Calculated properties

When orthorhombic LaPdIn<sub>2</sub> (Cmcm, No. 63) is calculated with MACE-MPA-0 (machine-learned potential), the ω<sub>max</sub>(Γ) of the simulation cell is 140.6 1/cm.
When tetragonal LiKSO<sub>4</sub> (I-4, No. 82) is calculated with RPA@r2SCAN, the ΔE<sub>f</sub> is -2.0 eV atom⁻¹.
When 3R-WS2 (R3m) (+3.6% uniaxial strain along [11-20]) is calculated with CHGNet 0.3.0+D3(BJ) (machine-learned potential), the V/N is 18 A^3/atom. In the lab, unstrained WS2 (R3m) shows a volume of 17.74 Å³/atom (diffraction).
When orthorhombic ordered Nb<sub>0.5</sub>Ta<sub>0.5</sub>B (Pmc2<sub>1</sub>, No. 26) is calculated with PET-OMat-S (machine-learned potential), the V/N is 11 A^3/atom.
When TiMo2S4Se2 (P-3m1) is calculated with rVV10, the lowest zone-center optical phonon frequency (negative if imaginary) is 23.14 1/cm.
We ran HSE06 on orthorhombic NbPd<sub>2</sub> (Immm, No. 71) (4 GPa) and found that its lowest zone-center optical phonon frequency (negative if imaginary) is 139.9 1/cm.
When orthorhombic V<sub>3</sub>Ru (Cmcm, No. 63) is calculated with r²SCAN, the e-ph coupling constant is 0.249 and the electronic mean free path at T = 300 K is 11.51 nm.
When rhombohedral Mo<sub>2</sub>TiS<sub>3</sub>Se<sub>3</sub> (R3, No. 146) (using the Zr<sub>2</sub>TiS<sub>3</sub>Se<sub>3</sub> cell parameters) is calculated with r²SCAN, the net spin moment is 0.4 μB/atom.
When tetragonal chromium phosphide (CrP) (I4<sub>1</sub>md, No. 109) (using the VP cell parameters) is calculated with TASK, the net spin moment is 0.9 μB/atom.
We ran PBEsol on rhombohedral Co<sub>2</sub>NiGe<sub>2</sub> (R3m, No. 160) (uniaxially strained by +1.6% along [11-20]) (remark: without LO-TO splitting) and found that its highest-frequency Γ mode without LO–TO splitting is 278 1/cm.
We ran HSE06 on monoclinic Cd<sub>2</sub>Sn<sub>2</sub>PSb<sub>3</sub> (C2, No. 5) and found that its calculated E<sub>g</sub> is 0.3 eV.
We ran r²SCAN on hexagonal BaCdCO<sub>3</sub>F<sub>2</sub> (P6<sub>3</sub>/m, No. 176) (using the BaZnCO<sub>3</sub>F<sub>2</sub> cell parameters) (remark: without LO-TO splitting) and found that its highest-frequency Γ mode without LO–TO splitting is 1498 1/cm.
When delafossite LaCuO2 (R-3m) (-2.4% biaxial strain in the (0001) plane) is calculated with rev-vdW-DF2 (remark: doubtful: the differences between the cells may be largely numerical noise or rounding), the lowest zone-center optical phonon frequency (negative if imaginary) is 107.6 1/cm.
We ran SevenNet-l3i5 (machine-learned potential) on tetragonal Ti<sub>4</sub>PdHg (P4/mmm, No. 123) and found that its elastic stiffness constant C<sub>44</sub> is 56.57 GPa, its Poisson's ratio from the Hill-averaged bulk and shear moduli is 0.409, its polycrystalline longitudinal sound velocity is 4.519 km/s, its transverse sound velocity v<sub>t</sub> of the polycrystalline aggregate is 1.772 km/s and its Debye temperature from elastic constants is 231.7 K.
When rhombohedral GaAlB<sub>3</sub>N<sub>5</sub> (R3m, No. 160) is calculated with r²SCAN, the V/N is 8 A^3/atom.
We ran r²SCAN on orthorhombic BaPb<sub>3</sub>SbSe<sub>2</sub>Br (Immm, No. 71) (remark: doubtful: the gap is so narrow that the bands may be inverted) and found that its directionally averaged hole effective mass (harmonic mean) is 0.169 m0.
We ran LDA on AgAlSe2 (R-3m) (remark: without LO-TO splitting) and found that its highest-frequency Γ mode without LO–TO splitting is 345 1/cm.
We ran HSE12 on tetragonal SrMgSn<sub>3</sub> (I-4m2, No. 119) (remark: without LO-TO splitting) and found that its highest-frequency Γ mode without LO–TO splitting is 191 1/cm.
We ran r²SCAN on Cs3RbAu2P2 (Pm) and found that its lowest zone-center optical phonon frequency (negative if imaginary) is 30.19 1/cm.
When tetragonal InAl<sub>4</sub>N<sub>3</sub>As<sub>2</sub> (I-4m2, No. 119) is calculated with HSE06, the lowest zone-center optical phonon frequency (negative if imaginary) is 41.96 1/cm.
We ran HSE06+D3(BJ) on monoclinic Hf<sub>2</sub>TaMoS<sub>4</sub>Se<sub>4</sub> (C2/m, No. 12) (remark: not the ground state) and found that its ΔE<sub>f</sub> is -1.2 eV atom⁻¹.
When orthorhombic CdLa<sub>2</sub> (Cmcm, No. 63) is calculated with HSE06, the calculated E<sub>g</sub> is 0.0 eV.
When MgZnO2 (P4/nmm) (+3% uniaxial strain along [100]) is calculated with rigid-ion Morse (force field), the V/N is 9 A^3/atom.
When tetragonal InGa<sub>2</sub>AlAs<sub>4</sub> (P-42m, No. 111) is calculated with HSE06 (remark: without LO-TO splitting), the highest-frequency Γ mode without LO–TO splitting is 354 1/cm.